DFT results

compound & space group & case & theory & average volume per atom [Å³/atom] & lab value \\
\hline
B20 MnSi & P213 & - & MACE-MPA-0 (machine-learned potential) & 11.8 & volume = 11.82 Å³/atom (diffraction) \\
C$_{7}$H$_{3}$F$_{2}$N & P2$_{1}$/m & at 6 GPa & HSE06+D3 & 9.1 & C7H3F2N (P21/m) at ambient pressure: volume = 11.80 Å³/atom (172 K, diffraction) \\
Cu$_{2}$GeS$_{2}$Te & Imm2 & - & GGA-PBEsol & 20.5 & - \\
TlSe-type In$_{0.5}$Ga$_{0.5}$Te & I4/mcm & biaxially strained by -2% in the (100) plane & r²SCAN & 30.2 & - \\
HgPbZn$_{2}$Te$_{4}$ & C2/m & - & GGA-PBEsol & 26.0 & - \\
Na2LiNiH6 & Fm-3m & - & r²SCAN & 8.7 & - \\
MoCrPt$_{6}$ & P4/mmm & - & r²SCAN & 15.1 & - \\
silver aluminium diselenide & P$\bar{4}$m2 & biaxially strained by +1.5% in the (001) plane & GGA-PBEsol & 24.3 & unstrained AgAlSe2 (I-42d): volume = 23.83 Å³/atom (diffraction) \\